Calculated properties

At the DFT-PBEsol level, Fe5Co4Ni (space group R-3m) (+2.25% biaxial strain in the (0001) plane) (remark: doubtful: the average over energy may be far from the value at the Fermi level itself, and can even change the other way) shows a density of states within about 0.2 eV of the Fermi energy of 1.022 states/eV per atom and a spin polarisation near the Fermi level of -70.74 %.
At the DFT-PBEsol level, rhombohedral bismuth triselenide (space group R-3m, #166) shows a density of states within about 0.2 eV of the Fermi energy of 0.250 states/eV per atom.
At the DFT-PBEsol level, orthorhombic Pd5AuSn2 (space group Amm2, #38) shows a density of states within about 0.2 eV of the Fermi energy of 0.372 states/eV per atom.
At the DFT-r2SCAN level, hexagonal MnNiP (space group P-62m, #189) shows a density of states within about 0.2 eV of the Fermi energy of 0.587 states/eV per atom, a spin polarisation near the Fermi level of -22.67 % and a highest spin magnetic moment among all atomic sites of 3.113 μB.
According to DFT-PBE, A15 niobium stannide has a density of states within about 0.2 eV of the Fermi energy of 1.447 states/eV per atom.
At the revTPSS level, tetragonal Mg2CdFeO4 (space group P4/mmm, #123) (at 10 GPa) shows a density of states within about 0.2 eV of the Fermi energy of 0.347 states/eV per atom, a spin polarisation near the Fermi level of -68.80 % and a highest spin magnetic moment among all atomic sites of 2.824 μB.
According to r²SCAN+rVV10, trigonal LiGaSSe (space group P3m1, #156) has a density of states within about 0.2 eV of the Fermi energy of 0.172 states/eV per atom.
In experiments on Ni0.5Pt0.5 (alloy, Fm-3m), the ordered moment is 0.28 μB (for Ni, magnetic diffuse neutron scattering). At the DFT-PBE level, NiPt (space group R-3m) shows a density of states within about 0.2 eV of the Fermi energy of 1.463 states/eV per atom, an average band velocity magnitude at E_F of 3.276 10⁵ m/s, a spin polarisation near the Fermi level of -66.65 % and a highest spin magnetic moment among all atomic sites of 0.822 μB.
According to DFT-PBEsol, orthorhombic GeTaCSn (space group Pmm2, #25) has a density of states within about 0.2 eV of the Fermi energy of 0.571 states/eV per atom and an average band velocity magnitude at E_F of 4.614 10⁵ m/s.
At the DFT (LDA) level, WMoC2O2 (space group Cm) shows a density of states within about 0.2 eV of the Fermi energy of 0.303 states/eV per atom.
According to PBE+D3(BJ), rhombohedral CuAlAsBr (space group R3m, #160) has a density of states within about 0.2 eV of the Fermi energy of 0.427 states/eV per atom and an average band velocity magnitude at E_F of 5.980 10⁵ m/s.
At the DFT-PBEsol level, NaLiSc2Te4 (space group P4/mmm) (remark: doubtful) shows a density of states within about 0.2 eV of the Fermi energy of 0.164 states/eV per atom.
According to rSCAN, NiMo (space group P4/mmm) has a density of states within about 0.2 eV of the Fermi energy of 0.994 states/eV per atom and an average band velocity magnitude at E_F of 4.097 10⁵ m/s.
At the DFT-PBEsol level, GeBi2Se2Te2 (space group R-3m) shows a density of states within about 0.2 eV of the Fermi energy of 0.412 states/eV per atom.
According to DFT-PBE, tetragonal TiVO4 (space group I-4m2, #119) (+6.75% shear strain between [110] and [001]) has a density of states within about 0.2 eV of the Fermi energy of 0.542 states/eV per atom, a spin polarisation near the Fermi level of 96.24 %, a highest spin magnetic moment among all atomic sites of 0.767 μB, an elastic strain energy of 8.137 meV per atom and a shear stress σ_s of 3.458 GPa.
At the DFT-PBE level, trigonal MnCo2 (space group P-3m1, #164) shows a density of states within about 0.2 eV of the Fermi energy of 1.543 states/eV per atom and an average band velocity magnitude at E_F of 2.878 10⁵ m/s.
According to rev-vdW-DF2, rhombohedral GaB4As5 (space group R3m, #160) has a density of states within about 0.2 eV of the Fermi energy of 0.071 states/eV per atom.
At the DFT-PBEsol level, Li2FeCoP2 (space group P-4m2) (remark: doubtful: the average over energy may be far from the value at the Fermi level itself, and can even change the other way) shows a density of states within about 0.2 eV of the Fermi energy of 0.237 states/eV per atom.
At the vdW-DF-C09 level, orthorhombic HfNb2TiSi4 (space group Pmmm, #47) (at 10 GPa) shows a density of states within about 0.2 eV of the Fermi energy of 0.481 states/eV per atom.
According to DFT-PBEsol, TiTaNb2 (space group Pmmm) (on the lattice of TiTaW2) has a density of states within about 0.2 eV of the Fermi energy of 1.487 states/eV per atom and an average band velocity magnitude at E_F of 4.414 10⁵ m/s.
According to AM05, cubic TiTa2 (space group Fd-3m, #227) (on the lattice of HfTa2) has a density of states within about 0.2 eV of the Fermi energy of 2.125 states/eV per atom, a spin polarisation near the Fermi level of -25.08 % and a highest spin magnetic moment among all atomic sites of 0.503 μB.
At the DFT (LDA) level, monoclinic PtNi3 (space group P2/m, #10) shows a density of states within about 0.2 eV of the Fermi energy of 1.561 states/eV per atom, an average band velocity magnitude at E_F of 2.539 10⁵ m/s, a spin polarisation near the Fermi level of -53.11 % and a highest spin magnetic moment among all atomic sites of 0.681 μB.
At the DFT-r2SCAN level, trigonal Al2Ru (space group P-3m1, #164) (on the lattice of Al2Cu) shows a density of states within about 0.2 eV of the Fermi energy of 0.530 states/eV per atom.
At the revTPSS level, rhombohedral InBNAs (space group R3m, #160) (at 2 GPa) shows a density of states within about 0.2 eV of the Fermi energy of 0.167 states/eV per atom.
According to PBE+D3(BJ), HgBiO2 (space group P63/mmc) has a density of states within about 0.2 eV of the Fermi energy of 0.566 states/eV per atom.
According to TPSS, tetragonal HfTi2N3 (space group I4/mmm, #139) (+2.4% biaxial strain in the (100) plane) has a density of states within about 0.2 eV of the Fermi energy of 0.371 states/eV per atom.
At the AM05 level, rhombohedral NaTiNBr (space group R3m, #160) (+1.5% biaxial strain in the (0001) plane) (remark: doubtful) shows a density of states within about 0.2 eV of the Fermi energy of 0.362 states/eV per atom and a spin polarisation near the Fermi level of 74.92 %.
At the DFT-PBE level, monoclinic SnSi3 (space group C2, #5) (on the lattice of GeSi3) shows a density of states within about 0.2 eV of the Fermi energy of 0.209 states/eV per atom.
At the DFT (LDA) level, monoclinic AuCu3Ge4 (space group P2/m, #10) (-3% uniaxial strain along [100]) shows a density of states within about 0.2 eV of the Fermi energy of 0.335 states/eV per atom.
According to DFT-PBE, tetragonal K5NBr2 (space group P4/mmm, #123) (remark: doubtful) has a density of states within about 0.2 eV of the Fermi energy of 0.203 states/eV per atom.
As measured, CoPd (phase not stated) at ambient pressure has an ordered moment of 1.97 μB (for Co, neutron diffraction). At the DFT-r2SCAN level, rhombohedral CoPd (space group R-3m, #166) (at 3 GPa) shows a density of states within about 0.2 eV of the Fermi energy of 0.987 states/eV per atom, an average band velocity magnitude at E_F of 3.916 10⁵ m/s, a spin polarisation near the Fermi level of -74.58 % and a highest spin magnetic moment among all atomic sites of 2.058 μB.
At the BLYP level, hexagonal AgAu4Pd (space group P-6m2, #187) shows a density of states within about 0.2 eV of the Fermi energy of 0.324 states/eV per atom.